{"formula": "Ba2Au", "sg": "I4/mmm", "xc": "PBEsol", "remark": "without LO-TO splitting", "ω_max(Γ) [cm⁻¹]": 103}
{"formula": "CsCdBiCl6", "sg": "P312", "case": "lattice parameters set to TlCdBiCl6 values", "xc": "PBEsol", "remark": "without LO-TO splitting", "ω_max(Γ) [cm⁻¹]": 260}
{"formula": "Al3N2P", "sg": "I-4m2", "case": "lattice parameters set to Ga3N2P values", "xc": "HSE06", "remark": "without LO-TO splitting", "ω_max(Γ) [cm⁻¹]": 646}
{"formula": "Ni2CuIn", "sg": "P4/mmm", "xc": "PBEsol", "remark": "without LO-TO splitting", "ω_max(Γ) [cm⁻¹]": 250}
{"formula": "TaW3Mo4", "sg": "Pmmm", "case": "-1.5% biaxial strain in the (100) plane", "xc": "r2SCAN", "remark": "without LO-TO splitting", "ω_max(Γ) [cm⁻¹]": 285}
{"formula": "Na2HgSiS2Se2", "sg": "C2", "xc": "PET-OMAD-S+D3(BJ) (machine-learned potential)", "remark": "without LO-TO splitting", "ω_max(Γ) [cm⁻¹]": 553}
{"formula": "InGaTeS5", "sg": "P1", "xc": "LDA", "remark": "without LO-TO splitting", "ω_max(Γ) [cm⁻¹]": 383}
{"formula": "NbCo2Zn", "sg": "Fm-3m", "xc": "PET-OMat-S (machine-learned potential)", "remark": "without LO-TO splitting", "ω_max(Γ) [cm⁻¹]": 224}
{"formula": "Ta2MoIr", "sg": "P4/mmm", "xc": "PBEsol", "remark": "doubtful: differences from other cells or methods may come from unequal k-meshes, smearings or other settings; without LO-TO splitting", "ω_max(Γ) [cm⁻¹]": 234}
{"formula": "La2BiO2", "sg": "I4/mmm", "case": "+2.25% shear strain between [001] and [100]", "xc": "r2SCAN", "remark": "without LO-TO splitting", "ω_max(Γ) [cm⁻¹]": 431}
{"formula": "SrCdAg5", "sg": "I-4m2", "xc": "PBEsol", "remark": "without LO-TO splitting", "ω_max(Γ) [cm⁻¹]": 194}
{"formula": "TiNiGa", "sg": "P-62m", "case": "+1% biaxial (10-10) strain at constant perpendicular cell length", "xc": "r2SCAN", "remark": "without LO-TO splitting", "ω_max(Γ) [cm⁻¹]": 266}
{"formula": "CaY2AlO", "sg": "P4/mmm", "xc": "SevenNet-0 (machine-learned potential)", "remark": "without LO-TO splitting", "ω_max(Γ) [cm⁻¹]": 293}
{"formula": "CaHgNi4", "sg": "F-43m", "xc": "PBEsol", "remark": "without LO-TO splitting", "ω_max(Γ) [cm⁻¹]": 296}
{"formula": "InVO4-V", "case": "biaxially strained by -1.5% in the (100) plane", "xc": "PBEsol", "remark": "without LO-TO splitting", "ω_max(Γ) [cm⁻¹]": 814, "experiment": "unstrained InVO4 (Cmcm): highest zone-centre phonon 918 cm⁻¹ (Raman)"}
{"formula": "CdAg2TiS4", "sg": "I-4", "xc": "PBEsol", "remark": "without LO-TO splitting", "ω_max(Γ) [cm⁻¹]": 400}
{"formula": "HgZn5S4Te2", "sg": "R3", "case": "shear strain of +3% between the [11-20] and [0001] directions", "xc": "r2SCAN", "remark": "without LO-TO splitting", "ω_max(Γ) [cm⁻¹]": 313}
{"formula": "B3AlAsSb3", "sg": "P3m1", "xc": "PET-OMAD-S (machine-learned potential)", "remark": "without LO-TO splitting", "ω_max(Γ) [cm⁻¹]": 618}
{"formula": "RbK2ReO4", "sg": "I-4", "case": "biaxially strained by -0.8% in the (001) plane", "xc": "PBEsol", "remark": "without LO-TO splitting", "ω_max(Γ) [cm⁻¹]": 856}
{"formula": "WZ InP", "xc": "r2SCAN", "remark": "without LO-TO splitting", "ω_max(Γ) [cm⁻¹]": 332, "experiment": "InP (zinc blende (B3), F-43m): highest zone-centre phonon 306.9 cm⁻¹ (confocal micro-Raman)"}
{"formula": "YRh", "sg": "P63/mmc", "xc": "optPBE-vdW", "remark": "without LO-TO splitting", "ω_max(Γ) [cm⁻¹]": 182}
{"formula": "Mn3Rh", "sg": "Pm-3m", "case": "+0.75% biaxial strain in the (001) plane", "xc": "HSE06", "remark": "doubtful: the cell isn't fully relaxed; without LO-TO splitting", "ω_max(Γ) [cm⁻¹]": 361}
{"formula": "YScO4", "sg": "Cm", "case": "+2% biaxial (010) strain at constant perpendicular cell length", "xc": "PBEsol", "remark": "without LO-TO splitting", "ω_max(Γ) [cm⁻¹]": 882}
{"formula": "K2ZnGeCl6", "sg": "R3", "case": "biaxially strained by -1.5% in the (10-10) plane", "xc": "r2SCAN", "remark": "without LO-TO splitting", "ω_max(Γ) [cm⁻¹]": 348}